a learned potential, on a structure that the potential relaxed and DFT didn't run on monoclinic SnF₂ in No. 12 finished: volume of the MLFF-optimized structure without DFT optimization = 17.67 A^3/atom, MLFF formation energy E_form of the MLFF-optimised structure without DFT re-optimisation = -2.328 eV/atom, ΔE_MLIP vs. competing phases (MLIP-relaxed, not DFT-relaxed) = 39 meV per atom; vs measured: SnF2 (P212121): volume = 18.11 Å³/atom (diffraction); SnF2 (monoclinic, C2/c): formation enthalpy = -649 kJ/mol